Co-Pt-Ni compound Co₂Pt₂Ni (Imm2, #44), -0.75% biaxial strain parallel to (001)
functional: GGA-PBEsol
mean atomic volume: 12.4 Å3/atom

Cu2CdSiS4 (Pmn21), +0.75% biaxial strain in the (010) plane
functional: GGA-PBEsol
mean atomic volume: 18.9 Å3/atom
measured: unstrained Cu2CdSiS4 (Pmn21): volume 19.24 Å³/atom (diffraction)

rubidium scandium bismuth telluride Rb₂Sc₂Bi₂Te (I4/mmm, #139)
functional: r²SCAN
mean atomic volume: 38.7 Å3/atom

tin bismuth niobium oxide Sn₂BiNbO₆ (R3, #146)
functional: r²SCAN+rVV10
mean atomic volume: 17.5 Å3/atom